First-principles data

Q: What does HSE06 give for CdGaSbSe in R3m (-1% biaxial strain in the (0001) plane)?
A: The calculated smallest direct gap is 0.885 eV, the energy relative to the unstrained cell is 2.214 meV/atom and the mean in-plane stress, positive in tension is -1.098 GPa.

Task: estimate the HSEsol+SOC result for SnTe2 in P21/c.
Answer: calculated smallest direct gap 0.864 eV

Task: estimate the B3PW91 result for Tl2PdHgCl6 in C2/m (+1.5% shear strain between [001] and [010]).
Answer: calculated smallest direct gap 3.244 eV

Task: estimate the LDA result for Zr2SiGeO8 in I-4m2.
Answer: calculated smallest direct gap 4.827 eV

Task: estimate the HSE06 result for Sn2PtSe6 in P-3m1.
Answer: calculated smallest direct gap 1.671 eV

Task: estimate the PBEsol result for Mg2Si in Fm-3m (-1% biaxial strain in the (111) plane) (remark: doubtful: the gap is so narrow that the bands may be crossed or inverted).
Answer: calculated smallest direct gap 1.920 eV
Experimentally, unstrained Mg2Si (Fm-3m) has a smallest direct gap of 2.17 eV.

Q: What does TASK give for tetragonal B₅N₂P₂As in I-4m2 (uniaxial strain ε = -1% along [001])?
A: The calculated smallest direct gap is 0.450 eV.

Task: estimate the rVV10 result for monoclinic In₂BaCl₂Br₂ in C2/m.
Answer: calculated smallest direct gap 2.515 eV

Task: estimate the TPSS result for tetragonal ScAlN₂ in P-4m2 (at p = 8 GPa).
Answer: calculated smallest direct gap 2.989 eV

Q: What does vdW-DF-cx give for rhombohedral FrKI₂ in R-3m (+3% isotropic strain within the (0001) plane)?
A: The calculated smallest direct gap is 3.644 eV.

Q: What does r²SCAN+D3(BJ) give for ScInS3 in P21/m (-0.75% uniaxial strain along [010])?
A: The calculated smallest direct gap is 2.145 eV.

Q: What does HSE06 give for vacancy-ordered double perovskite Cs₂SnBr₆?
A: The calculated smallest direct gap is 2.521 eV.

Task: estimate the DD-r²SCANH result for wurtzite ZnO.
Answer: calculated smallest direct gap 2.795 eV
As measured, ZnO (P63mc) has a band gap of 3.3 eV (hexagonal).

Q: What does HSE06 give for monoclinic AgGaSO₅ in C2/c (same cell size and shape as AgInSO₅)?
A: The calculated smallest direct gap is 3.196 eV.

Task: estimate the HISS result for cubic CuBC₄N₄ in P-43m (-2.4% isotropic strain within the (001) plane).
Answer: calculated smallest direct gap 5.600 eV

Q: What does HSE06 give for tetragonal BaGa₂Te₄ in P4/nbm?
A: The calculated smallest direct gap is 1.290 eV.

Q: What does r²SCAN50+SOC give for rhombohedral Mg₃AlGaSe₆ in R3m?
A: The calculated smallest direct gap is 2.320 eV.

Q: What does HSE06 give for hexagonal LaInO₃ in P6₃/mmc?
A: The calculated smallest direct gap is 3.987 eV.

Q: What does HSE06 give for monoclinic Bi₂Ti₄O₁₁ in C2/m (uniaxial strain ε = -1% along [010])?
A: The calculated smallest direct gap is 4.065 eV, the energy relative to the unstrained cell is 0.949 meV/atom and the uniaxial stress, positive in tension is -2.503 GPa.

Task: estimate the HSE06 result for monoclinic Cu₂CdGeSSe₃ in Cm (at p = 1 GPa).
Answer: calculated smallest direct gap 1.122 eV

Q: What does PBEsol give for rhombohedral Na₂PbSnCl₆ in R3 (uniaxial strain ε = -2% along [0001])?
A: The calculated smallest direct gap is 3.212 eV.

Q: What does PBEsol give for Ba2SiS4 in Ama2 (on the lattice of Sr2SiS4)?
A: The calculated smallest direct gap is 2.909 eV.

Q: What does r²SCAN0 give for chalcopyrite CuGaS2 in I-42d (-1.5% biaxial strain in the (001) plane)?
A: The calculated smallest direct gap is 3.170 eV.
Experiment gives unstrained CuGaS2 (I-42d) a band gap of 2.47 eV (295 K, E0(A) transition).

Q: What does CAM-B3LYP give for YCuOTe in P4/nmm?
A: The calculated smallest direct gap is 5.618 eV.